Simulation summary

We ran r²SCAN, from the optical spectrum on TaNbS6 [Pm] and found that its Drude plasma frequency is 5.04 eV. We ran r²SCAN+rVV10, from the optical spectrum on ZrBe2 [P6/mmm] and found that its Drude plasma frequency is 4.95 eV. When Ca2Rh5B4 [Fmmm] is calculated with r²SCAN, from the optical spectrum, the Drude plasma frequency is 3.49 eV. When TaS2 [C2/m] is calculated with r²SCAN, from the optical spectrum, the Drude plasma frequency is 2.68 eV. Experimentally, TaS2 (P63/mmc) has a plasma energy of 2.98 eV (roughly, in the basal plane, from the integrated optical conductivity, on a single crystal). We ran r²SCAN+rVV10, from the optical spectrum on ZrSBr [Pmmn] and found that its Drude plasma frequency is 3.92 eV. When Li5Pt3Sb3 [I-4m2] is calculated with r²SCAN, from the optical spectrum, the Drude plasma frequency is 6.21 eV. When HfZrAsBr2 [P3m1] is calculated with r²SCAN+rVV10, from the optical spectrum, the Drude plasma frequency is 3.86 eV. We ran PBEsol, from the optical spectrum on monoclinic molybdenum dioxide (wavelength: 633, thickness: 200) and found that its Drude plasma frequency is 2.61 eV. When AuTeSe [P2/c] is calculated with r²SCAN+rVV10, from the optical spectrum, the Drude plasma frequency is 1.54 eV. When cubic BaNbO3 is calculated with r²SCAN, from the optical spectrum, the Drude plasma frequency is 4.67 eV. When Zr2SnC MAX phase [P63/mmc] is calculated with r²SCAN, from the optical spectrum, the Drude plasma frequency is 4.89 eV. We ran PBEsol, from the optical spectrum on LiCaGa [Pnma] (wavelength: 350, thickness: 10) and found that its Drude plasma frequency is 3.51 eV. When Mg2AgZn3 [P63/mmc] is calculated with r²SCAN, from the optical spectrum, the Drude plasma frequency is 6.50 eV. We ran r²SCAN, from the optical spectrum on full-Heusler ScNi2In and found that its Drude plasma frequency is 5.35 eV. When Ti3SnC [Pm-3m] is calculated with r²SCAN, from the optical spectrum, the Drude plasma frequency is 1.55 eV. When LuCoGa5 [P4/mmm] is calculated with r²SCAN, from the optical spectrum, the Drude plasma frequency is 4.86 eV.